Simulation summary

α-lead dioxide, -2.4% axial strain along [100] at fixed cross-section by HSE06 hybrid DFT → computed direct gap Eg,dir 0.326 eV
Pb2SeTe, sheet by GW (G₀W₀@r2SCAN) → computed direct gap Eg,dir 1.847 eV
monoclinic GaSbO4 (gallium antimonate) (space group No. 12), +2.25% shear deformation between [010] and [001] by evGW@r2SCAN → computed direct gap Eg,dir 4.570 eV
rock salt yttrium nitride, -0.75% [001] uniaxial strain by GW (G₀W₀@HSE06) → computed direct gap Eg,dir 1.597 eV [observed: unstrained YN (Fm-3m): smallest direct gap 1.45 eV (powder, optical absorption edge)]
monoclinic Mg2Cd2HgTe5 (space group No. 8) by PBE0-1/3 → computed direct gap Eg,dir 2.811 eV
trigonal InAl5As3P3 (space group No. 156) by DFT (PBEsol) → computed direct gap Eg,dir 1.175 eV
monoclinic Cd5Hg3S7Te (space group No. 8) by CAM-B3LYP → computed direct gap Eg,dir 3.694 eV
trigonal Ga5Al3Se5S3 (space group No. 156), +1.5% [1-100] uniaxial strain by r2SCAN+D3(BJ) → computed direct gap Eg,dir 1.697 eV
hemusite (Cu6SnMoS8), +1.8% shear deformation between [110] and [001] by r2SCAN meta-GGA → computed direct gap Eg,dir 0.811 eV
triclinic CuBiW2O8 (space group No. 1), at 5 GPa by sX-LDA → computed direct gap Eg,dir 2.299 eV [observed: CuBiW2O8 (P1) at ambient pressure: smallest direct gap 1.91 eV (powder, UV-visible absorption)]
rhombohedral Be2Zn3Se2Te3 (space group No. 160) by HSE06 hybrid DFT → computed direct gap Eg,dir 2.100 eV
27H-silicon carbide (space group No. 156) by AK13 → computed direct gap Eg,dir 3.814 eV [observed: SiC (cubic, F-43m): smallest direct gap 6.0 eV (300 K)]
monoclinic AuCl3 (gold(III) chloride) (space group No. 14), +2.25% (001) biaxial strain by rMS-RPBEl → computed direct gap Eg,dir 1.624 eV
tetragonal Sr2ZnF6 (space group No. 139) by DFT (PBEsol) → computed direct gap Eg,dir 5.729 eV
alpha-nitrogen (space group No. 205), -2.4% [110] uniaxial strain by HSE06+D3(BJ) → computed direct gap Eg,dir 9.381 eV [observed: N2 (Pa-3): optical gap 8.5 eV (film, 6 K, VUV absorption)]
trigonal PbBi2O6 (space group No. 162) by r2SCAN meta-GGA → computed direct gap Eg,dir 1.226 eV
CuCd2GaS4 (space group I-42m) by r2SCAN meta-GGA → computed direct gap Eg,dir 0.985 eV
SOI2 (space group P21/m) by HSE06+D3(BJ) → computed direct gap Eg,dir 1.822 eV
SbNO2F6 (space group Cmmm), at 8 GPa by rMS-RPBEl → computed direct gap Eg,dir 4.406 eV
tetragonal HfSnS4 (space group No. 115) by evGW@r2SCAN → computed direct gap Eg,dir 2.408 eV
tetragonal Li2AlBSe4 (space group No. 82) by HSE06 hybrid DFT → computed direct gap Eg,dir 3.499 eV, directionally averaged hole effective mass (harmonic mean) 0.454 m₀
rhombohedral Ag6SbPS6 (space group No. 146) by PBE0@PBE → computed direct gap Eg,dir 3.176 eV
Sr4CaTe5 (space group R-3m) by DFT (PBEsol) → computed direct gap Eg,dir 2.317 eV
cubic Cs6TaNbS8 (space group No. 215) by DFT (PBEsol) → computed direct gap Eg,dir 2.513 eV
PbMg2ZnSe4 (space group Pm) by HSE06 hybrid DFT → computed direct gap Eg,dir 2.477 eV
monoclinic C5H10N2Se2 (space group No. 15), in the unit cell of C5H10N2S2 by HSE06+D3 → computed direct gap Eg,dir 3.762 eV
rhombohedral BaAl2TiO6 (space group No. 148) by LDA (VWN) → computed direct gap Eg,dir 3.245 eV
tetragonal LiAgScAlS4 (space group No. 82), in the unit cell of LiAgAlGaS4 by DD-r2SCANH → computed direct gap Eg,dir 4.334 eV
C16H12Se2 (space group P21/c) by mBEEF → computed direct gap Eg,dir 1.794 eV
tetragonal Tl2GaAl2N5 (space group No. 119) by mBJ → computed direct gap Eg,dir 0.448 eV
rhombohedral LaBr3 (lanthanum bromide) (space group No. 148), in the unit cell of YBr3 by HSE12 → computed direct gap Eg,dir 5.379 eV [observed: unstrained LaBr3 (P63/m): band gap 5.9 eV]
AuTaBr6 (space group R-3), at 2 GPa by RS-DDH → computed direct gap Eg,dir 1.558 eV